Compound & Symmetry & Case & Theory & Remark & Result & lab value \\
\hline
Ti8Si5Ge3 & P2/m & +3% uniaxial strain along [001], other dimensions held & PBEsol & - & density of states within about 0.4 eV of the Fermi energy 0.591 states/eV per atom; E$_{strain}$ 9.379 meV per atom; uniaxial stress (+ tensile, − compressive) 6.770 GPa & - \\
RuCo2Si3 & P4/mmm & - & PBE & - & density of states within about 0.2 eV of the Fermi energy 0.514 states/eV per atom & - \\
TiZrO4 & R-3m & - & GW (G0W0 from PBE) & - & theoretical minimum direct band gap 3.211 eV & TiZrO4 (alloy, Pbcn): band gap = 3.65 eV (diffuse reflectance at room temperature) \\
YIn$_2$AlN$_4$ & #6 & - & HSE06@PBE & - & theoretical E$_g$ 1.83 eV & - \\
hcp zirconium & - & [11-20] axis strained uniaxially by +2% & EAM (force field) & - & lowest Γ-point phonon frequency excluding acoustic modes (imaginary reported as negative) 86.35 cm^-1 & - \\
SiGe$_7$ & #25 & applied [100]–[010] shear of +0.75% & PBE & - & lowest Γ-point phonon frequency excluding acoustic modes (imaginary reported as negative) 72.26 cm^-1 & - \\
WReS2Se2 & P-6m2 & - & PBE+D3(BJ) & - & cell volume per atom 18.8 A^3/atom & - \\
TlAlSe$_2$ & #140 & - & PBE & - & cell volume per atom 27.4 A^3/atom & - \\
Cd$_2$SnCuO$_4$ & #25 & - & PBE & - & density ρ 6.478 g cm⁻³; nearest-neighbor distance averaged over all atoms 2.091 angstrom; a-axis lattice constant 3.762 angstrom; lattice parameter b 7.798 angstrom; cell parameter along the c axis 4.116 angstrom; average nearest-neighbor distance at the 4-coordinate Cu site 1.990 angstrom & - \\
GeSi$_2$ & #156 & [0001] axis strained uniaxially by -1% & PW91 & - & hole eff. mass (directional harmonic avg.) 0.179 m_e; E$_{strain}$ 1.127 meV per atom; uniaxial stress (+ tensile, − compressive) -1.643 GPa & - \\
TaVS$_5$ & #107 & - & r2SCAN & doubtful: it includes the strain energy of another functional's geometry & E$_f$ -0.51 eV per atom & - \\
Zr$_7$Nb$_2$ & #187 & - & PBE & - & theoretical E$_g$ 0.00 eV & - \\